DFT results

Q: What does HSE give for GaBr2I [C2/m]?
A: The calculated E_gap is 2.4 eV.

Task: estimate the r²SCAN result for BeCdSn2As4 [I-4].
Answer: calculated E_gap 0.5 eV

Task: estimate the LAK result for Mg3ZnO4 [P-6m2].
Answer: calculated E_gap 3.2 eV

Q: What does HISS give for La2YScO6 [R3]?
A: The calculated E_gap is 6.4 eV.

Task: estimate the PBEsol+SOC result for Ca5MgSSe5 [Cm].
Answer: calculated E_gap 2.0 eV

As measured, MgO (rock salt, Fm-3m) has a band gap of 7.83 eV.
Task: estimate the TASK result for B4 MgO.
Answer: calculated E_gap 5.9 eV

Task: estimate the LDA result for Ge5SSe3Te [R3m] (-0.5% biaxial strain in the (0001) plane) (remark: doubtful: it relaxed to a cell whose proportions differ from the given one's by over 8%).
Answer: calculated E_gap 0.4 eV

Q: What does HSE give for Ca3La3AsP2S3 [Cm]?
A: The calculated E_gap is 1.4 eV.

Q: What does HSE give for Ba2In3Ge [R-3m]?
A: The calculated E_gap is 0.0 eV.

Task: estimate the AM05 result for BaV2P2 [I4/mmm].
Answer: calculated E_gap 0.0 eV

In the lab, unstrained GeTe (R3m) shows an optical gap of 0.8 eV (crystalline, approximate absorption edge, probably Burstein-shifted above the true gap).
Q: What does HSEsol give for α-GeTe [R3m] (under +3.6% shear between [11-20] and [1-100])?
A: The calculated E_gap is 0.4 eV.

Task: estimate the GW (G0W0 from r²SCAN) result for InAl2N3 [Cmc21].
Answer: calculated E_gap 3.7 eV

Q: What does r²SCAN give for NaGaIn2Br6 [R-3]?
A: The calculated E_gap is 1.7 eV.

Task: estimate the HISS result for NbAsS [Immm] (remark: doubtful: it relaxed to a cell whose proportions differ from the given one's by over 8%).
Answer: calculated E_gap 0.0 eV

Task: estimate the r²SCAN result for CdBi2SiN4 [I-42m] (at 10 GPa).
Answer: calculated E_gap 0.0 eV

Experimentally, unstrained LiAlSe2 (Pna21) has a band gap of 3.6 eV (powder, optical band gap).
Q: What does HSE give for LiAlSe2 [I-42d] (same cell size and shape as LiAlS2)?
A: The calculated E_gap is 3.5 eV.

Task: estimate the HSE result for In2AlGaS4 [P1].
Answer: calculated E_gap 1.4 eV

Task: estimate the GGA-PBEsol result for SrCaS2 [R-3m] (biaxially strained by +2% in the (10-10) plane).
Answer: calculated E_gap 2.2 eV

When AgGaSiSe4 (orthorhombic) is measured, the band gap is 2.63 eV.
Task: estimate the MS1 result for AgGaSiSe4 [I-4].
Answer: calculated E_gap 1.9 eV

Task: estimate the GGA-PBEsol result for HfTiN2S [I4mm].
Answer: calculated E_gap 0.6 eV

Q: What does LDA give for AgBiF4 [I41/amd]?
A: The calculated E_gap is 2.7 eV.

Task: estimate the HSE result for KCuF2 [I-42d].
Answer: calculated E_gap 2.0 eV

Q: What does SOGGA give for CaZnVO4 [Imma]?
A: The calculated E_gap is 0.0 eV.

As measured, unstrained InGaZnO4 (R-3m) has a band gap of 3.27 eV (powder, optical gap).
Task: estimate the HSE result for InGaZnO4 [R3m] (biaxially strained by -2% in the (0001) plane).
Answer: calculated E_gap 3.0 eV